{"formula": "NbSe₂F", "sg": "Amm2, no. 38", "case": "at 4 GPa", "xc": "GGA-PBEsol", "volume [Å³/atom]": 24.5}
{"formula": "CsBrF", "sg": "I4/mmm", "xc": "SevenNet-l3i5 (machine-learned potential)", "volume [Å³/atom]": 33.0}
{"formula": "Ru₃NiGeSi₃", "sg": "Pm, no. 6", "xc": "optB88-vdW", "density of states within about 0.2 eV of the Fermi level [states/eV per atom]": 0.435}
{"formula": "laffittite (AgHgAsS₃)", "case": "+0.8% biaxial strain in the (010) plane", "experiment": "unstrained AgHgAsS3 (Cc): optical gap = 1.9 eV (at an unstated temperature)", "xc": "HSE06@PBE", "computed smallest direct gap [eV]": 2.322}
{"formula": "BiSb3S6", "case": "sheet", "xc": "PBE0@PBE", "remark": "doubtful", "ionization energy [eV]": 6.71}
{"formula": "α-quartz GeO2", "sg": "P3221", "case": "-2% biaxial strain in the (10-10) plane", "experiment": "unstrained GeO2 (P3221): volume = 13.53 Å³/atom (diffraction)", "xc": "rigid-ion Morse (force field)", "volume [Å³/atom]": 16.0}
{"formula": "Ga₃PAs₂", "sg": "I4̄m2, no. 119", "xc": "GGA-PBE", "formation energy [eV/atom]": -0.36}
{"formula": "Ta₃IrO₈", "sg": "P2/m, no. 10", "xc": "GGA-PBE", "volume [Å³/atom]": 11.9}
{"formula": "lithium hydroxide", "sg": "R3m, no. 160", "case": "-4.5% uniaxial strain along [0001], other dimensions held", "experiment": "unstrained LiOH (P4/nmm): highest zone-centre phonon = 3678 cm⁻¹ (powder, infrared absorption)", "xc": "GGA-PBEsol", "remark": "without LO-TO splitting", "highest zone-center phonon frequency [cm-1]": 3551}
{"formula": "Hf₃CrN₄", "sg": "C2/m, no. 12", "xc": "HSE", "computed band gap [eV]": 0.00}
{"formula": "Ge₅Si", "sg": "Imm2, no. 44", "case": "+0.5% biaxial strain in the (001) plane", "xc": "Tersoff (force field)", "volume [Å³/atom]": 22.3}
{"formula": "SrAl₂ZrO₆", "sg": "R32, no. 155", "xc": "GGA-PBEsol", "formation energy [eV/atom]": -3.13}